Computed values

| Formula | Space group | System | measured | Functional | Volume [Å^3/atom] |
|---|---|---|---|---|---|
| SeOF2 | Pca21 | - | volume = 16.44 Å³/atom (diffraction) | rev-vdW-DF2 | 15.5 |
| Cu$_{2}$SiTe$_{3}$ | Imm2 | - | - | DFT (r2SCAN) | 26.0 |
| TaIr$_{3}$ | I4/mmm | - | TaIr3 (Pm-3m): volume = 14.70 Å³/atom (diffraction) | MACE-MPA-0 (machine-learned potential) | 15.1 |
| Fe$_{6}$PtNi | Fm$\bar{3}$m | +2.25% (110) biaxial strain | - | DFT (PBEsol) | 11.8 |
| PdSn | Pnma | +0.75% [100] uniaxial strain | unstrained PdSn (Pnma): volume = 18.74 Å³/atom (diffraction) | DFT (r2SCAN) | 19.5 |
| octafluoronaphthalene (C$_{10}$F$_{8}$) | - | at 1.5 gigapascals | C10F8 (P21/c) at ambient pressure: volume = 11.76 Å³/atom (100 K, diffraction) | rVV10 | 11.0 |
| SrCuO2 | Cmcm | -2% uniaxial strain along [010] | - | MACE-MPA-0 (machine-learned potential) | 13.8 |
| sinoite (Si$_{2}$N$_{2}$O) | - | - | volume = 11.70 Å³/atom (diffraction) | SevenNet-l3i5+D3(BJ) (machine-learned potential) | 11.9 |
| TiNb$_{3}$Co$_{7}$Cu | R3m | -4.5% [11$\bar{2}$0] uniaxial strain | - | DFT (r2SCAN) | 12.2 |
| GaS | P$\bar{3}$m1 | - | GaS (P63/mmc): volume = 21.57 Å³/atom (diffraction) | rev-vdW-DF2 | 21.8 |
| Pt$_{3}$NiS$_{8}$ | R$\bar{3}$m | - | - | rev-vdW-DF2 | 19.2 |
| Ti$_{4}$CoCu$_{3}$ | I4mm | +1.6% (001) biaxial strain | - | hybrid DFT (HSE06) | 14.1 |
| Ba2IrPtSe6 | Fm-3m | - | - | MACE-MPA-0 (machine-learned potential) | 26.0 |
| V$_{3}$Fe | Pm$\bar{3}$n | - | - | BEEF-vdW | 12.6 |
| D1a WNi$_{4}$ | - | - | volume = 11.67 Å³/atom (diffraction) | DFT (PBEsol) | 11.3 |
| NbPd$_{2}$ | Immm | -1.2% (001) biaxial strain | - | hybrid DFT (HSE06) | 15.2 |
| T′-La$_{2}$CuO$_{4}$ | - | -0.8% (100) biaxial strain | unstrained La2CuO4 (Cmce): volume = 13.63 Å³/atom (diffraction) | DFT (PBEsol) | 13.9 |
| Mn$_{9}$Cd$_{3}$CN$_{2}$ | P$\bar{3}$m1 | - | - | DFT (r2SCAN) | 13.5 |
| Cr$_{7}$Si | I4/mmm | - | - | MACE-MPA-0 (machine-learned potential) | 11.6 |
| HfNbGaC | P$\bar{6}$m2 | - | - | TM | 15.0 |
| Sc2GeTe4 | C2/m | - | - | DFT (PBEsol) | 28.4 |
| SrZn$_{5}$Te$_{6}$ | C2/m | - | - | DFT (PBEsol) | 26.1 |
| GaInSbAs | Pmm2 | - | - | TPSS | 29.3 |
| Fe₂S₂SeTe | Pm | P = 8 GPa | - | DFT (r2SCAN) | 15.5 |
| Sc$_{4}$In$_{3}$N$_{7}$ | I4/mmm | at 12 gigapascals | - | mBEEF | 11.4 |
| SiGeO$_{4}$ | Cmmm | - | - | SevenNet-0 (machine-learned potential) | 8.9 |
| Ga$_{2}$Al$_{5}$P$_{4}$As$_{3}$ | R3m | - | - | DFT (r2SCAN) | 21.4 |
| Ni7Sn3 | C2/m | - | - | DFT (r2SCAN) | 13.2 |
| BaPt$_{3}$Cu$_{2}$ | P6/mmm | - | - | HSEsol | 17.6 |
| Sr$_{3}$CaSe$_{4}$ | Pm$\bar{3}$m | - | - | DFT-LDA | 28.0 |
| tetragonal perovskite SrSnO$_{3}$ | - | at 3 gigapascals | SrSnO3 (Pnma) at ambient pressure: volume = 13.13 Å³/atom (diffraction) | DFT-LDA | 12.8 |
| TiTaMo$_{5}$ | Fmm2 | - | - | DFT (r2SCAN) | 16.0 |